At the r2SCAN level, Fe2N3NaSr2 [#9] (on the lattice of NaBa2Fe2N3) shows a total magnetic moment per atom of 0.0 μB/atom. At the TM level, PuTl3 [Pm-3m] (+4.5% biaxial strain in the (111) plane, other dimensions held) shows a total magnetic moment per atom of 0.0 μB/atom. At the PET-OMat-S (machine-learned potential) level, HfRu2Ti2V2Zr [#115] shows a heat of formation of -0.3 eV atom⁻¹. At the r2SCAN level, Al5Co2Ru3 [#166] (at 3 GPa) shows a lattice parameter along the a axis of 4.118 angstrom, a c of 25.25 angstrom, a crystal density of 7.469 g/cm3, a mean nearest-neighbour (NN) spacing of 2.500 angstrom, a smallest first-neighbour distance of cobalt of 2.495 angstrom and a maximum first-shell bond length around cobalt of 2.549 angstrom. According to r2SCAN, Cr3Ge2V3 [#25] has a volume per atom of 12 A^3/atom. At the LDA (VWN) level, Ga2STe2 [#12] shows a calculated direct gap E_g,dir of 0.787 eV. At the HLE16 level, K2CdSnI6 [R3] shows a CBM effective mass of 0.41 m_0. According to r²SCAN+D3(BJ), Ge3S4Te2 [P3m1] (+1% biaxial strain in the (0001) plane) (remark: doubtful) has an average in-plane stress (tensile positive) of 1.494 GPa. According to WC, cuprous ferrite (CuFeO2) [#194] (spins up-up-down-down) has a total magnetic moment per atom of 0.0 μB/atom. Experimentally, CuFeO2 (delafossite, rhombohedral, R-3m) has a saturation moment per atom of 1.25 μB (powder, in a saturating field, 8 K, pulsed-field magnetization). According to SevenNet-l3i5 (machine-learned potential), Ir4Ag3 [I4/mmm] has a volume per atom of 16 A^3/atom. At the HSE06+D3 level, C12Cl8N4S2 [#12] shows a calculated direct gap E_g,dir of 1.102 eV. At the PBEsol0 level, bismuth selenide (Bi2Se3) [#11] shows a calculated direct gap E_g,dir of 2.084 eV and a median optical transition energy of 3.903 eV. Experiment gives Bi2Se3 (tetradymite, R-3m) a band gap of 0.27 eV (298 K). At the r2SCAN level, hexagonal rubidium hexafluoromanganate(IV) (spins ferromagnetic) shows a total magnetic moment per atom of 0.3 μB/atom. At the PET-MAD-S 1.6 (machine-learned potential) level, BiTh [#194] shows a Debye temperature derived from elastic moduli of 161.2 K. At the PET-OMat-S (machine-learned potential) level, Nb3W [#71] shows a volume per atom of 18 A^3/atom. According to SevenNet-0 (machine-learned potential), CuInSbSe4 [Imma] has a bulk modulus B_0 of 51 GPa. At the PBEsol+DMFT level, Sr2Mo2CP2 [C2/m] shows a largest lasting magnetic moment of any d shell in the paramagnetic regime of 0.271 μ_B, a maximum instantaneous local moment of a d shell of 1.756 μ_B and a quasiparticle mass renormalisation of 1.202. At the LDA level, GeMnVW [#216] (remark: not the ground state; doubtful) shows a heat of formation of 0.0 eV atom⁻¹. According to r2SCAN, MoAu4 [C2/m] (-1% biaxial strain in the (010) plane) has a total magnetic moment per atom of 0.0 μB/atom. At the r2SCAN level, zirconium tin carbide (Zr2SnC) [#194] (on the lattice of Zr2GeC) shows a mean nearest-neighbour (NN) spacing of 2.441 angstrom and an average distance from the Sn site to its 6 nearest neighbors of 2.941 angstrom. At the r2SCAN level, Pb5S2SeTe2 [#107] (+2.4% biaxial strain in the (110) plane) shows a CBM effective mass of 1.47 m_0. According to PBE0, S8TiW2 [#164] has a calculated bandgap energy of 1.4 eV. According to r2SCAN, CoCu3Pt4 [#139] has a transverse wave speed c_T in a polycrystalline solid of 2.144 km s⁻¹ and a Debye temperature derived from elastic moduli of 301.2 K. At the rVV10 level, C6H4BrNO [#4] (at 4 GPa) shows a calculated bandgap energy of 0.7 eV. At the r²SCAN+rVV10+SOC level, C5H10N2NiO8 [#2] (at 4 GPa) shows a total magnetic moment per atom of 0.1 μB/atom. According to MACE-MPA-0 (machine-learned potential), Bi2HfO6Sn [#146] has a C11 of 108.9 GPa, a C12 of 115.9 GPa, a C13 of 62.98 GPa, a C33 of 47.16 GPa and a C44 of 17.17 GPa. According to PET-OMAD-S (machine-learned potential), Hf3TiN2 [Amm2] (-1% biaxial strain in the (001) plane) has a volume per atom of 14 A^3/atom. According to r2SCAN, GeSbTa6 [#200] has a crystal density of 15.01 g/cm3, a mean nearest-neighbour (NN) spacing of 2.672 angstrom, a lattice parameter along the a axis of 5.212 angstrom and an average distance from the Ta site to its 14 nearest neighbors of 3.029 angstrom. According to PBEsol, AuBiOSe [#129] has a volume per atom of 18 A^3/atom. According to B3PW91, C12H12N2Te2 [P-1] (at 1.5 GPa) has a calculated direct gap E_g,dir of 2.514 eV. According to M06-HF, AsRhTh [#216] has a photon energy at which the absorption coefficient reaches 10 μm⁻¹ of 5.619 eV, a power reflection coefficient at 589 nm of 24.55 %, an index of refraction n for 589 nm light of 2.964, an optical constant k at λ = 589 nm of 0.000, an index of refraction n for 193 nm light of 5.017 and an optical constant k at λ = 193 nm of 2.770. According to PBEsol, Au3Ga6Pd [#156] has a density of states within about 0.2 eV of the Fermi energy of 0.319 states/eV per atom.